First-principles data

PET-OMAD-S (machine-learned potential) run on tetragonal sodium carbide (NaC) (space group I4_1/acd, no. 142) finished: formation energy = 0.29 eV/atom; vs lab value: formation enthalpy 8.59 kJ/mol (at 298 K, from a table of selected values)
optB88-vdW run on triclinic YInSc4Al4N10 (space group P-1, no. 2) (remark: doubtful: it includes the strain energy of another functional's geometry) finished: formation energy = -1.57 eV/atom
revTPSS run on B1 LiCl (remark: doubtful: it includes the strain energy of another functional's geometry) finished: formation energy = -1.90 eV/atom; vs lab value: formation enthalpy -2.11 eV/atom (cubic)
GGA-PBEsol run on trigonal intermetallic LiYHfZr (space group P3m1, no. 156) finished: formation energy = 0.18 eV/atom
optB86b-vdW run on hexagonal indium telluride (InTe) (space group P-6m2, no. 187) (remark: doubtful: it includes the strain energy of another functional's geometry) finished: formation energy = -0.28 eV/atom; vs lab value: InTe (I4/mcm): formation enthalpy -71.2 kJ/mol (298.15 K, direct synthesis in a calorimetric bomb)
GGA-PBE run on Sc2InN3 (space group P21/m) (remark: doubtful: it includes the strain energy of another functional's geometry) finished: formation energy = -1.34 eV/atom
GGA-PBEsol run on tetragonal Ba3SiO5 (space group I4/mcm, no. 140) finished: formation energy = -3.01 eV/atom
GGA-PBE run on trigonal Ge5Si7 (space group P3m1, no. 156) (remark: doubtful: it includes the strain energy of another functional's geometry) finished: formation energy = 0.04 eV/atom
GGA-PBE run on monoclinic HfZrTiNi3Sn3 (space group Cm, no. 8) finished: formation energy = -0.61 eV/atom
r²SCAN run on orthorhombic TiSnGe4Si2O16 (space group Pmm2, no. 25) finished: formation energy = -2.25 eV/atom
PBE+D3 run on RbKCl2 (space group P4/mmm) (remark: doubtful: it includes the strain energy of another functional's geometry) finished: formation energy = -2.09 eV/atom
r²SCAN run on orthorhombic AuPTeI (space group Pmc2_1, no. 26) (remark: doubtful: it includes the strain energy of another functional's geometry) finished: formation energy = -0.01 eV/atom
PBE+D3(BJ) run on monoclinic Bi2InSbTe6 (space group Cm, no. 8) finished: formation energy = -0.20 eV/atom
PBE+D3(BJ) run on orthorhombic La4S3Se3 (space group Pmc2_1, no. 26) finished: formation energy = -2.21 eV/atom
MACE-MPA-0 (machine-learned potential) run on Bi2Te2Se (space group R-3m) (remark: doubtful: it includes the strain energy of another functional's geometry) finished: formation energy = -0.32 eV/atom; vs lab value: formation enthalpy -112 kJ/mol, or -0.232 eV/atom
r²SCAN run on alpha-Al2O3 (space group R-3c, no. 167) (remark: doubtful: it includes the strain energy of another functional's geometry) finished: formation energy = -3.37 eV/atom; vs lab value: formation enthalpy -1670 kJ/mol (corundum, 293 K)
r2SCAN+D3(BJ) run on trigonal SnSi5C6 (space group P3m1, no. 156) (remark: doubtful: it includes the strain energy of another functional's geometry) finished: formation energy = -0.07 eV/atom
GGA-PBE run on BaFe2P2O8 (space group P-1) finished: formation energy = -2.14 eV/atom
GGA-PBEsol run on cubic intermetallic LaAg2 (space group Fd-3m, no. 227) finished: formation energy = -0.18 eV/atom
GGA-PBEsol run on monoclinic In2AlGaS3Se (space group Pm, no. 6) finished: formation energy = -0.59 eV/atom
LDA run on monoclinic indium gallium aluminum oxide (InGaAl2O6) (space group Cm, no. 8) finished: formation energy = -2.60 eV/atom
PBEsol+D3(BJ) run on BiSb3Se2Te4 (space group Cm) (remark: doubtful: it includes the strain energy of another functional's geometry) finished: formation energy = -0.22 eV/atom
PET-OMAD-S (machine-learned potential) run on hexagonal MoP finished: formation energy = -0.76 eV/atom
r²SCAN run on orthorhombic titanium nickel tin silicide (Ti2Ni2SnSi) (space group Pmn2_1, no. 31) (remark: doubtful: it includes the strain energy of another functional's geometry) finished: formation energy = -0.58 eV/atom